First-principles data

monoclinic ordered Ge$_{1.5}$Si$_{1.5}$N$_{4}$ (Cc)
functional: HSE03
theoretical widest gap near the Fermi level: 4.616 eV
theoretical gap between filled and empty levels: 4.616 eV

PdNb2S6 (C2/m)
functional: rev-vdW-DF2
lattice constant a: 11.87 Å
lattice constant b: 3.258 Å
lattice constant c: 9.958 Å
density: 4.642 g/cm³
mean distance to the nearest neighbour: 2.413 Å
β of the conventional cell: 115.8 °

trigonal ordered SnS$_{1.5}$Te$_{0.5}$ (P3m1)
functional: PBE+D3
density of states within about 0.4 eV of the Fermi level: 0.264 states/eV per atom

monoclinic NbAsP (100) surface (C2/m), 16.1 Å thick
functional: PBE
mean distance to the nearest neighbour: 2.570 Å
distance between the film's outermost nuclei: 14.16 Å
shortest distance between two atoms: 2.453 Å

wurtzite InP (11$\bar{2}$0) surface, 6.3 Å thick
functional: PBE
surface energy: 0.6 J/m²
observed: InP (F-43m): surface energy = 0.86 J/m² ((110) face, fracture surface energy)

zircon-type BNbO$_{4}$ (110) surface, 4.4 Å thick
functional: WC
electron affinity: 5.3 eV

rhombohedral GaAlO$_{3}$ (0001) surface (R$\bar{3}$), 17.9 Å thick
functional: HSE06@PBE
electron affinity: 2.6 eV

orthorhombic Pb$_{3}$S$_{2}$Se (100) surface (Imm2), 4.3 Å thick
functional: WC
ionization energy: 4.9 eV

hexagonal LiO (11$\bar{2}$0) surface, 6.3 Å thick
functional: MACE-MPA-0 (machine-learned potential)
surface energy: 0.8 J/m²

PdAuPb4 (I422)
functional: r²SCAN
remark: doubtful: the cell and its end members may not have kept one structure
energy of mixing from PdPb2 and AuPb2 in the I4/mcm structure: 9.694 meV/atom

P-AuBr, S$_\text{Br}$, +1.2% biaxial strain in the (001) plane, 1/16 doping
functional: PBE+D3(BJ)
remark: doubtful: the moment doesn't fit the electron count, so bands are partly filled on this k-mesh
net spin moment of the cell: 0.732 μB
largest spin moment on one atom: 0.248 μB

baddeleyite-type TiO2 (P21/c)
functional: PBEsol
volume: 10 Å³ per atom
observed: volume = 8.68 Å³/atom (diffraction)

Al2GaAs3 (I-4m2), (100) surface, 10.0 Å film
functional: HSE06
theoretical smallest direct gap: 1.895 eV

tetragonal AgCu$_{2}$AuSn$_{2}$ (100) surface (I4mm), 8.2 Å thick
functional: PBEsol
surface energy: 0.9 J/m²

AgLiTaNbO6 (R3)
functional: HSE06@PBE
theoretical band gap: 4.3 eV

MoPt (Pmma), (100) surface, 9.0 Å film
functional: PBE
mean distance to the nearest neighbour: 2.674 Å
distance between the film's outermost nuclei: 6.748 Å
shortest distance between two atoms: 2.644 Å